| crystal | symmetry | theory | remark | result | observed |
|---|---|---|---|---|---|
| tetragonal BeSiN2 (beryllium silicon nitride) | P-4m2, tetragonal | DFT-PBE | - | calculated density 3.21 g/cm3; E_hull (compound itself excluded from the hull) 8 meV per atom; cohesion energy 5.90 eV per atom | BeSiN2 (wurtzite, P63mc): density 3.24 g/cm³ (calculated from lattice parameters, X-ray) |
| MgRu2Si2 | I4/mmm | DFT-PBE | - | total magnetic moment per atom 0.00 μ_B/atom | - |
| monoclinic Sr3TaCuAs4 | C2, monoclinic | DFT-PBE | - | total magnetic moment per atom 0.00 μ_B/atom | - |
| rhombohedral Fe2NbVO6 | R3, rhombohedral | DFT-r2SCAN | - | E_hull (compound itself excluded from the hull) 44 meV per atom | - |
| triclinic Ga2Si4O11 | P-1, triclinic | r2SCAN+rVV10 | - | ΔEf -2.70 eV per atom | - |
| orthorhombic TmPdGa2 | Cmcm, orthorhombic | DFT-PBE | - | volume 18.3 A^3/atom | volume 17.85 Å³/atom (diffraction) |
| hexagonal ThIr2In | P6_3/mmc, hexagonal | DFT-r2SCAN | - | volume 20.6 A^3/atom | - |
| CaFeH4 | Cmcm | DFT-PBEsol | the magnetic order is undecided | total magnetic moment per atom 0.05 μ_B/atom | - |
| orthorhombic CaPtIn2 | Cmcm, orthorhombic | DFT-r2SCAN | - | calculated density 8.51 g/cm3; cohesion energy 3.97 eV per atom; electronic DOS g(EF) 0.40 per eV per atom | - |
| cubic YNi | Pm-3m, cubic | DFT-r2SCAN | - | shear modulus G 39 GPa; E 101 GPa | - |
| monoclinic ZrSe3 (zirconium triselenide) | P2_1/m, monoclinic | r2SCAN+rVV10 | - | calculated density 5.66 g/cm3; E_hull (compound itself excluded from the hull) -62 meV per atom; cohesion energy 4.76 eV per atom | - |
| monoclinic Cu2Mn2SiTe5 | C2, monoclinic | DFT-r2SCAN | - | ΔEf -0.28 eV per atom | - |
| FeCoRhGa | F-43m | DFT-r2SCAN | - | ΔEf -0.41 eV per atom | - |
| Cr3Si-type Zr3Hg | - | DFT-r2SCAN | - | total magnetic moment per atom 0.00 μ_B/atom | - |
| β-strontium cyanamide | - | DFT-r2SCAN | - | total magnetic moment per atom 0.00 μ_B/atom | - |
| orthorhombic Ti6Cu2Te | Fmmm, orthorhombic | r2SCAN+rVV10 | - | volume 16.3 A^3/atom | - |
| tetragonal TlV2O5 | P4/n, tetragonal | DFT-r2SCAN | - | calculated density 4.60 g/cm3; E_hull (compound itself excluded from the hull) 15 meV per atom; cohesion energy 5.51 eV per atom | - |
| (NS2Cl4)2(SO4) | P1 | r2SCAN+D4 | - | ΔEf -0.34 eV per atom | - |
| monoclinic Sm(OH)S·2H2O | Cm, monoclinic | vdW-DF-cx | - | volume 11.3 A^3/atom | - |
| tetragonal BiCu2O4 | I4_1/a, tetragonal | DFT-PBE | - | computed E_gap 0.00 eV | - |
| MnCrCl4 | Fdd2 | r2SCAN+U+rVV10 | - | degree of spin polarisation of a current flowing in the best direction 0.0 %; max. AM spin splitting 0.00 eV; mean altermagnetic band splitting 0.000 eV; energy by which the lowest altermagnetic ordering is favored over its best non-AM competitor -1.7 meV per magnetic atom | - |
| trigonal Pb2Bi2Te5 | P-3m1, trigonal | DFT-HSE06 | - | computed E_gap 1.01 eV | - |
| monoclinic RbBiFe2O5 | P2/c, monoclinic | r2SCAN+U | - | total magnetic moment per atom 0.00 μ_B/atom | - |
| trigonal Li2SnN2 | P-3m1, trigonal | DFT-HSE06 | - | volume 9.9 A^3/atom | - |